First-principles data

tetragonal Hf5Te4 (I4/m, tetragonal), substitutional lanthanum impurity at the hafnium site (La_Hf) (12-fold site), 1/15 substitution / r²SCAN / a-axis lattice constant 10.87 Å / lattice parameter c 3.758 Å / ⟨dNN⟩ (dopant site, 12-fold coordination) 3.195 Å / volume change per atom 1.987 %
monoclinic YSc4AlN6 (Pm, monoclinic), neutral scandium vacancy defect (Vac_Sc) (site 2 of 4), 24-atom supercell, elemental reference states / rVV10 (remark: doubtful: it includes the strain energy of another functional's geometry) / ΔEf 8.70 eV
Ta5Nb2Co6 (R-3m), (10-11) surface, 4.2 Å film / HSE03 / calculated energy gap 0.00 eV
NaLiBe2As2 (P-3m1), (11-20) surface, 3.8 Å film / HSE06 / electron affinity χ 2.26 eV
monoclinic Sn5Se6 (C2/m, monoclinic), substitutional indium impurity at the tin site (In_Sn) (site 3 of 3), doped with 20% indium / r²SCAN / a-axis lattice constant 7.193 Å / cell parameter along the b axis 12.47 Å / lattice parameter c 7.162 Å / ⟨dNN⟩ (dopant site, 6-fold coordination) 2.822 Å / volume change per atom -0.481 %
cubic ScHfAl4 (F-43m, cubic), neutral hafnium vacancy defect (Vac_Hf), 48-atom supercell / AM05 / DOS near EF (about ±0.4 eV) 0.450 states/eV per atom
Ba4Ag2N (P21/m) / PBEsol / DOS near EF (about ±0.4 eV) 0.672 states/eV per atom / isotropic shear modulus μ (Hill approximation) 5.91 GPa / VRH-averaged elastic modulus E 15.68 GPa / ν_VRH 0.327 / polycrystalline longitudinal sound velocity 2.149 km/s / shear sound speed (polycrystalline) 1.090 km/s
monoclinic CuZnGaSe3 (Cm, monoclinic), substitutional indium impurity at the zinc site (In_Zn), 1/6 substitution / HSE06 (remark: doubtful: it includes the strain energy of another functional's geometry) / substitutional energy 1.61 eV
Mg3BN3 (P4/mmm), Li substituting for Mg (4-fold site), 1 in 24 / r²SCAN / substitutional energy 1.67 eV
monoclinic Sr2In2Al (C2/m, monoclinic), neutral hydrogen at an interstitial site (H_i), 30-atom supercell / HSE06 / DOS near EF (about ±0.4 eV) 0.393 states/eV per atom
monoclinic BaHfP2O8 (C2/m, monoclinic), substitutional arsenic impurity at the phosphorus site (As_P), 1/6 substitution / r2SCAN+D3(BJ) / calculated largest energy gap near the Fermi level 5.543 eV / calculated energy gap between occupied and unoccupied states 5.543 eV
W5MoAl2 (P-4m2), neutral Mo vacancy, 32-atom cell / r²SCAN / average outward breathing displacement of the defect's nearest neighbours -0.007 Å / maximum atomic displacement in the host lattice 0.096 Å
tetragonal Au9CuIn2 (P4/mmm, tetragonal), substitutional mercury impurity at the gold site (Hg_Au) (site 3 of 4), 1/18 substitution / PBEsol / substitutional energy 0.46 eV
orthorhombic Ba2SrO3 (Immm, orthorhombic) / r2SCAN+D3(BJ) / E_form -2.88 eV/atom
IrIn2 (Fm-3m), neutral In interstitial, 24-atom cell / HSE06 / DOS near EF (about ±0.4 eV) 0.332 states/eV per atom
tetragonal SnSe (I4/m, tetragonal) / PET-OMat-S (machine-learned potential) / V/N 35.8 A^3/atom; vs experiment: SnSe (Fm-3m): volume = 27.27 Å³/atom (diffraction)
BeCu2Br4 (I-42m) / DD-PBE0 / calculated largest energy gap near the Fermi level 4.341 eV / calculated energy gap between occupied and unoccupied states 4.341 eV
PtPdNi6 (P4/mmm), Co substituting for Pd, 1 in 4 / optPBE-vdW / DOS near EF (about ±0.4 eV) 1.506 states/eV per atom / spin polarisation near the Fermi level -54.94 % / total spin moment per cell 19.23 μ_B / maximum spin magnetic moment on a single atom 1.821 μ_B
trigonal Fe2Al (P-3m1, trigonal) / PBEsol / V/N 11.8 A^3/atom
Mg3Cd3Zn2S8 (P-4), neutral Zn vacancy (site 2 of 2), 32-atom cell, from the pure elements / HSE06 (remark: doubtful: it includes the strain energy of another functional's geometry) / ΔEf 5.04 eV
tetragonal Hf5PtZn4 (P4/mmm, tetragonal), (101) slab, d_slab = 12.9 Å / r2SCAN+D3(BJ)-ATM+SOC / DOS near EF (about ±0.2 eV) 0.647 states/eV per atom
CdHg6ZnSe8 (P-42m), neutral Se-on-Hg antisite (site 3 of 3), 32-atom cell, from the pure elements / optB88-vdW (remark: doubtful: it includes the strain energy of another functional's geometry) / ΔEf 1.37 eV
rhombohedral Hf2Mn3Fe (R-3m, rhombohedral), neutral manganese-on-hafnium antisite (Mn_Hf), 24-atom supercell / HSE12 / spin polarisation near the Fermi level 0.47 % / total spin moment per cell 46.58 μ_B / maximum spin magnetic moment on a single atom 3.821 μ_B
trigonal Pt2NiCuAl6 (P3m1, trigonal), (11-20) slab, d_slab = 4.1 Å / r²SCAN / vacuum work function 4.70 eV
MgAg2GeS4 (Pmn21) / TASK / calculated largest energy gap near the Fermi level 2.334 eV / calculated energy gap between occupied and unoccupied states 2.334 eV
AgBSe2, Al substituting for B in a sheet, 1 in 8 / PBEsol / IP 5.47 eV
V3Zn2N (P4132), (001) surface, 9.7 Å film / r2SCAN+rVV10 / surface energy per unit area 3.19 J/m2
hexagonal Ag5Se (P-62m, hexagonal), (10-10) slab, d_slab = 4.4 Å / LDA (remark: doubtful: it includes the strain energy of another functional's geometry) / surface energy per unit area 1.24 J/m2
monoclinic Ca2ZnGa6 (C2/m, monoclinic) / SG4 / DOS near EF (about ±0.4 eV) 0.336 states/eV per atom
monoclinic Cd3Zn3S4Se2 (C2, monoclinic) / HSE06 / calculated energy gap 2.25 eV
tetragonal Ba3CaF8 (I4/mmm, tetragonal), neutral calcium-on-barium antisite (Ca_Ba) (site 1 of 2), 24-atom supercell / mTASK / calculated largest energy gap near the Fermi level 9.661 eV / calculated energy gap between occupied and unoccupied states 9.661 eV
tetragonal Cu2ZnSnS4 (I-42m, tetragonal), substitutional niobium impurity at the tin site (Nb_Sn), 1/4 substitution / LDA (remark: doubtful) / total spin moment per cell 0.476 μ_B / maximum spin magnetic moment on a single atom 0.274 μ_B